DFT results

monoclinic Al2 Mg1 O4 (space group C2/m, monoclinic)
functional: r2SCAN
calculated min. direct gap: 3.54 eV

orthorhombic Fe1 Ga2 S5 (space group Pmn2₁, orthorhombic)
functional: r2SCAN+rVV10
calculated min. direct gap: 1.20 eV

orthorhombic Cr1 Mn3 Na1 Se5 (space group Ama2, orthorhombic)
functional: HSE06
calculated min. direct gap: 1.34 eV

monoclinic Ag1 O5 P1 Ru1 (space group C2/c, monoclinic)
functional: r2SCAN+rVV10
calculated min. direct gap: 0.51 eV

triclinic Ag3 Cu1 S1 Te1 (space group P1, triclinic)
functional: HSE06+D3
calculated min. direct gap: 0.40 eV
ρ: 7.65 g cm⁻³

cubic Ni₃B₇O₁₃Br
functional: HSE06
calculated min. direct gap: 4.56 eV

monoclinic Hf1 O5 W1 (space group Cc, monoclinic)
functional: r2SCAN+rVV10
calculated min. direct gap: 1.57 eV

monoclinic Cr1 O2 Sc1 (space group P2/c, monoclinic)
functional: HSE06
calculated min. direct gap: 0.95 eV

monoclinic Mn2 Ni1 Te4 (space group P2₁/c, monoclinic)
functional: HSE06
calculated min. direct gap: 1.85 eV
bandgap calculated with spin–orbit coupling (SOC): 1.66 eV

CuCr4VOS7 (space group R3m)
functional: HSE06
calculated min. direct gap: 1.80 eV

rhombohedral Cr2 S3 (space group R-3c, rhombohedral)
functional: r2SCAN+rVV10
calculated min. direct gap: 1.01 eV
lab value: Cr2 S3 (R-3): band gap 0.98 eV (powder, UV-Vis absorption)

KGaO2 (space group I-42d)
functional: HSE06
calculated min. direct gap: 4.82 eV
bandgap calculated with spin–orbit coupling (SOC): 4.82 eV

tetragonal Ba1 Br1 Na1 Po1 (space group P4/nmm, tetragonal)
functional: HSE06
calculated min. direct gap: 2.53 eV
bandgap calculated with spin–orbit coupling (SOC): 1.86 eV

monoclinic Ge1 O5 Ru2 (space group C2/c, monoclinic)
functional: r2SCAN
calculated min. direct gap: 0.60 eV

monoclinic S8 Sb2 Sc2 Sn1 (space group C2/m, monoclinic)
functional: HSE06+D3
calculated min. direct gap: 1.39 eV
bandgap calculated with spin–orbit coupling (SOC): 1.36 eV
ρ: 3.74 g cm⁻³
energy relative to the most stable decomposition products: 67 meV atom⁻¹

orthorhombic Bi1 Cs3 Pt1 Sr1 (space group Pmn2₁, orthorhombic)
functional: r2SCAN+rVV10
calculated min. direct gap: 1.34 eV